Calculated properties

- Sb2Se2Te in R-3m, +2% biaxial strain in the (0001) plane, other dimensions held: r2SCAN+rVV10 (remark: without LO-TO splitting) highest Γ-point phonon frequency 185 cm-1
- K2Zn3N2Te in P6/mmm, no. 191: BLYP calculated energy band gap 0.61 eV
- copper indium aluminum oxide Cu2InAlO4 in P-3m1, no. 164: SevenNet-l3i5+D3(BJ) (machine-learned potential) shear modulus (VRH average) 48.61 GPa, polycrystalline Young's modulus (Hill) 131.7 GPa, single-crystal elastic constant C11 195.8 GPa, single-crystal elastic constant C12 91.91 GPa, single-crystal elastic constant C13 103.6 GPa, single-crystal elastic constant C33 471.8 GPa
- NiAs-type nickel sulphide: GGA-PBE V/N 13.4 Å^3/atom; vs expt.: volume = 13.60 Å³/atom (diffraction)
- AgGaCl4 in C2/m: PBE+D3(BJ) D_calc 3.856 g/cc, average nearest-neighbor distance 2.437 angstrom, lattice parameter a 11.72 angstrom, b lattice parameter 3.590 angstrom, lattice constant c 6.751 angstrom, β angle of the conventional unit cell 104.4 deg
- Mn2AuAl in Pmmm, +1.5% biaxial strain in the (001) plane, other dimensions held: DFT-LDA D(E) averaged from about 0.2 eV below to about 0.2 eV above EF 0.904 states/eV per atom, average band velocity magnitude at EF 2.852 10⁵ m/s, degree of spin polarisation around EF -42.04 %, maximum local spin moment 2.797 μB
- RhCo2 in C2/m, -3% uniaxial strain along [010], other dimensions held: GGA-PBEsol average nearest-neighbor distance 2.448 angstrom, shortest Rh nearest-neighbour distance 2.491 angstrom, maximum distance from Rh to its first-shell neighbors 2.625 angstrom
- ScAlGa2O6 in Cm: MACE-MPA-0 (machine-learned potential) shear modulus (VRH average) 36.01 GPa, polycrystalline Young's modulus (Hill) 99.27 GPa, Poisson's ratio (Voigt–Reuss–Hill average) 0.379, longitudinal acoustic velocity (polycrystalline average) 6.216 km s⁻¹, polycrystalline transverse sound velocity 2.749 km s⁻¹, Debye temperature derived from elastic moduli 419.0 K